First-principles data

According to DFT-PBEsol, CsCl-type PdCa (Pm-3m) has a calculated density of 5.817 g/cm^3, an average nearest-neighbor distance ⟨dNN⟩ of 3.006 Å, a lattice parameter a of 3.471 Å and a mean bond length between the Ca site and its 8 nearest neighbours of 3.006 Å. Experiment gives it a = 3.518 Å (cP2).

At the DFT-PBEsol level, hexagonal Zr2RuB (P63/mmc) shows a calculated density of 7.657 g/cm^3, an average nearest-neighbor distance ⟨dNN⟩ of 2.474 Å, a lattice parameter a of 3.272 Å, a lattice constant c of 13.77 Å and a mean bond length between the B site and its 6 nearest neighbours of 2.384 Å.

According to DFT-PBEsol, rhombohedral HfVMoC2 (R3m) has a calculated density of 9.832 g/cm^3, an average nearest-neighbor distance ⟨dNN⟩ of 2.113 Å, a lattice parameter a of 3.087 Å, a lattice constant c of 21.45 Å and a mean bond length between the Hf site and its 3 nearest neighbours of 2.199 Å.

According to DFT-PBEsol, rhombohedral VTiC (R3m) has a calculated density of 5.237 g/cm^3, an average nearest-neighbor distance ⟨dNN⟩ of 2.029 Å, a lattice parameter a of 2.982 Å, a lattice constant c of 13.69 Å and a mean bond length between the V site and its 3 nearest neighbours of 1.997 Å.

At the DFT-PBEsol level, tetragonal Ti2NbCN2 (I4/mmm) shows a calculated density of 6.370 g/cm^3, an average nearest-neighbor distance ⟨dNN⟩ of 2.112 Å, a lattice parameter a of 3.046 Å, a lattice constant c of 12.85 Å and a mean bond length between the Nb site and its 6 nearest neighbours of 2.166 Å.

At the DFT-PBEsol level, AlB2-type ScB2 (P6/mmm) shows a calculated density of 3.750 g/cm^3, an average nearest-neighbor distance ⟨dNN⟩ of 2.039 Å, a lattice parameter a of 3.126 Å, a lattice constant c of 3.484 Å and a mean bond length between the Sc site and its 12 nearest neighbours of 2.508 Å. In experiments on it, the density is 3.642 g/cm³ (AlB2 type) and a = 3.146, c = 3.517 Å (AlB2 type).

According to DFT-PBEsol, L12 NbIr3 has a calculated density of 19.00 g/cm^3, an average nearest-neighbor distance ⟨dNN⟩ of 2.745 Å, a lattice parameter a of 3.883 Å and a mean bond length between the Ir site and its 12 nearest neighbours of 2.745 Å. As measured, NbIr3 (Pm-3m) has a density of 18.8 g/cm³ (L12) and a = 3.893 Å (diffraction).

According to DFT-PBEsol, TiN has a calculated density of 5.532 g/cm^3, an average nearest-neighbor distance ⟨dNN⟩ of 2.102 Å, a lattice parameter a of 4.204 Å and an avg. distance from Ti to its 6 NNs of 2.102 Å. In the lab, it shows a density of 5.4 g/cm³ (cubic, 293 K) and a = 4.24 Å.

According to DFT-r2SCAN, rhombohedral YSF (R-3m) has a calculated density of 3.964 g/cm^3, an average nearest-neighbor distance ⟨dNN⟩ of 2.334 Å, a lattice parameter a of 4.488 Å, a lattice constant c of 20.17 Å and a mean bond length between the S site and its 4 nearest neighbours of 2.722 Å. Measurements on YSF (hexagonal β, P63/mmc) find a density of 3.93 g/cm³ (293 K, directly measured, not X-ray, direct density measurement).

At the DFT-PBEsol level, wurtzite MgO (P63mc) shows a calculated density of 2.828 g/cm^3, an average nearest-neighbor distance ⟨dNN⟩ of 1.974 Å, a lattice parameter a of 3.301 Å, a lattice constant c of 5.015 Å and a mean bond length between the Mg site and its 4 nearest neighbours of 1.979 Å. Measurements on MgO (magnesia, Fm-3m) find a density of 3.58 g/cm³.

At the DFT-PBEsol level, trigonal B3AlP4 (P3m1) shows a calculated density of 2.833 g/cm^3, an average nearest-neighbor distance ⟨dNN⟩ of 2.013 Å, a lattice parameter a of 3.304 Å, a lattice constant c of 11.36 Å and a mean bond length between the B site and its 4 nearest neighbours of 2.002 Å.

At the DFT-PBEsol level, Ag ((001)-plane biaxial strain: -3%) shows a calculated density of 10.94 g/cm^3, an average nearest-neighbor distance ⟨dNN⟩ of 2.780 Å, a minimum distance from Ag to its nearest neighbors of 2.780 Å, a longest Ag bond length in the first coordination shell of 2.890 Å and a lattice strain perpendicular to the (001) planes of 4.543 %. In experiments on unstrained Ag (cubic, Fm-3m), the density is 10.49 g/cm³.

According to DFT-PBEsol, D022 TaAl3 (I4/mmm) has a calculated density of 6.971 g/cm^3, an average nearest-neighbor distance ⟨dNN⟩ of 2.709 Å and an avg. distance from Ta to its 12 NNs of 2.810 Å. Measurements on it find a density of 7.02 g/cm³ (298 K).

According to DFT-PBEsol, wurtzite InAs (P63mc) has a calculated density of 5.578 g/cm^3, an average nearest-neighbor distance ⟨dNN⟩ of 2.635 Å, a lattice parameter a of 4.298 Å, a lattice constant c of 7.062 Å and a mean bond length between the As site and its 4 nearest neighbours of 2.637 Å. Experimentally, it has a = 4.274 Å (wurtzite). Experimentally, InAs (sphalerite, F-43m) has a density of 5.66 g/cm³.

At the DFT-PBEsol level, tetragonal WRuCuAl5 (P4/mmm) shows a calculated density of 7.158 g/cm^3, an average nearest-neighbor distance ⟨dNN⟩ of 2.615 Å, a lattice parameter a of 3.793 Å, a lattice constant c of 7.796 Å and a mean bond length between the Ru site and its 12 nearest neighbours of 2.623 Å.

At the DFT-PBEsol level, cubic ZrAg2Cd (Fm-3m) shows a calculated density of 9.441 g/cm^3, an average nearest-neighbor distance ⟨dNN⟩ of 2.883 Å, a lattice parameter a of 6.657 Å and a mean bond length between the Zr site and its 8 nearest neighbours of 2.883 Å.